Calculated properties

crystal; symmetry; case; method; result; expt.
Mn-Fe-Pd compound MnFe2Pd; No. 187; on the lattice of MnFe2Co; DFT-PBEsol; "average DOS within approximately ±0.2 eV of the Fermi level 1.230 states/eV per atom; ⟨vF⟩ 2.882 10⁵ m/s; maximum spin magnetic moment on a single atom 0.000 μ_B; spin polarization P close to the Fermi level -24.76 %"; -
iron cobalt nickel boride Fe2CoNiB4; No. 6; +1% biaxial strain in the (010) plane; MACE-MPA-0 (machine-learned potential); "strain-induced change in total energy 1.357 meV/atom; average in-plane stress (σxx + σyy)/2 (tensile > 0) 2.742 GPa"; -
Bi3AsSe6; -; sheet; DFT-r2SCAN; hole eff. mass (directional harmonic avg.) 1.218 mₑ; -
VB (vanadium monoboride); No. 225; -; RPBE; "Fermi-level density of states 0.275 states/eV per atom; ⟨vF⟩ 4.097 10⁵ m/s"; -
rocksalt germanium(II) selenide; No. 225; -; DFT-r2SCAN; average volume per atom 22.2 Å³/atom; GeSe (Pnma): volume = 22.91 Å³/atom (diffraction)
potassium sodium gallium oxide KNaGa2O4; No. 12; -; DFT-PBEsol; average volume per atom 11.4 Å³/atom; -
CdHgSeTe; No. 156; -; DFT-HSE06; computed minimum direct band gap 0.315 eV; -
In4BP3Sb2; No. 160; -; DFT-PBEsol; ΔEf 0.22 eV per atom; -
lanthanum yttrium cobalt phosphide LaYCo4P4; No. 12; spins ferromagnetic; DFT-PBE; net spin moment 0.30 μ_B/atom; -
SnSe (stannous selenide); No. 216; -; DFT (LDA); ΔEf -0.03 eV per atom; SnSe (Pnma): formation enthalpy = -83.27 kJ/mol (298 K, Knudsen effusion mass spectrometry)
GaBN2; No. 115; -; AM05; average volume per atom 8.4 Å³/atom; -
strontium indium vanadium oxide Sr2InVO6; No. 123; on the lattice of Ba2InVO6; rSCAN; computed bandgap 0.00 eV; -
HfTa; C2/m; -; DFT-PBEsol; "ρ 15.36 g/cc; average nearest-neighbor distance 2.827 Å; lattice constant a 10.17 Å; b 4.767 Å; cell parameter along the c axis 5.896 Å; lattice parameter β (conventional cell) 125.4 deg"; -
Cd3SSeTe; No. 156; -; DFT-HSE06; computed bandgap 0.87 eV; -
GaAlO3; R32; +2% biaxial strain in the (0001) plane; MACE-MPA-0 (machine-learned potential); average volume per atom 9.6 Å³/atom; -
Co5Cu; P-62m; +2.4% uniaxial strain along [1-100]; WC; net spin moment 1.33 μ_B/atom; -